{"formula": "monoclinic Au3CuSn4 intermetallic", "sg": "P2/m", "xc": "r2SCAN", "density of electronic states g(E) within roughly 0.4 eV on either side of the Fermi level [states/eV per atom]": 0.333}
{"formula": "monoclinic TaNbPSbS2", "sg": "Cm", "case": "1 + 1 superlattice", "xc": "AM05", "remark": "doubtful: the average over energy may be far from the value at the Fermi level itself, and can even change the other way", "density of electronic states g(E) within roughly 0.4 eV on either side of the Fermi level [states/eV per atom]": 0.404}
{"formula": "C15 ZrFe2", "sg": "Fd-3m", "xc": "LDA (VWN)", "density of electronic states g(E) within roughly 0.4 eV on either side of the Fermi level [states/eV per atom]": 1.082, "near-EF spin polarization [%]": -15.56, "largest atomic spin magnetic moment [Bohr magnetons]": 1.572, "measured": "ordered moment = 2.11 μB (for Fe, leaving out a diffuse negative magnetisation, at 4.2 K, by polarised neutron diffraction, on a single crystal)"}
{"formula": "trigonal Pd2Ni2SeSTe2", "sg": "P3m1", "case": "1 + 1 superlattice", "xc": "WC", "density of electronic states g(E) within roughly 0.4 eV on either side of the Fermi level [states/eV per atom]": 0.612}
{"formula": "trigonal ZrCrCN", "sg": "P3m1", "xc": "r2SCAN", "density of electronic states g(E) within roughly 0.4 eV on either side of the Fermi level [states/eV per atom]": 0.520, "near-EF spin polarization [%]": 49.40, "largest atomic spin magnetic moment [Bohr magnetons]": 1.980}
{"formula": "monoclinic ScVAlAs (scandium vanadium aluminum arsenide)", "sg": "Pm", "xc": "PBE", "density of electronic states g(E) within roughly 0.4 eV on either side of the Fermi level [states/eV per atom]": 0.604}
{"formula": "fcc Ag", "xc": "PBE", "remark": "doubtful", "density of electronic states g(E) within roughly 0.4 eV on either side of the Fermi level [states/eV per atom]": 0.273}
{"formula": "tetragonal CeLaTa2S2 (cerium lanthanum tantalum sulfide)", "sg": "P4mm", "xc": "MS2", "density of electronic states g(E) within roughly 0.4 eV on either side of the Fermi level [states/eV per atom]": 1.258}
{"formula": "hexagonal SrLaGe4 (strontium lanthanum germanide)", "sg": "P6/mmm", "case": "1 + 1 superlattice", "xc": "PBE", "density of electronic states g(E) within roughly 0.4 eV on either side of the Fermi level [states/eV per atom]": 0.493}
{"formula": "rhombohedral CoIr intermetallic", "sg": "R-3m", "case": "1 + 1 superlattice", "xc": "PBE", "remark": "not the ground state", "density of electronic states g(E) within roughly 0.4 eV on either side of the Fermi level [states/eV per atom]": 1.390, "near-EF spin polarization [%]": -16.77, "largest atomic spin magnetic moment [Bohr magnetons]": 1.533, "intraband plasma frequency ωp (isotropic average) [eV]": 7.684, "ab-plane unscreened plasma frequency [eV]": 7.919, "Drude plasma energy ħω_p along the c axis [eV]": 7.192}
{"formula": "tetragonal Co2NiIrAl4 intermetallic", "sg": "P4/mmm", "case": "2 + 2 superlattice", "xc": "TPSS", "density of electronic states g(E) within roughly 0.4 eV on either side of the Fermi level [states/eV per atom]": 0.471}
{"formula": "cubic MnCo3 intermetallic", "sg": "Pm-3m", "xc": "RPBE", "remark": "doubtful", "density of electronic states g(E) within roughly 0.4 eV on either side of the Fermi level [states/eV per atom]": 1.964}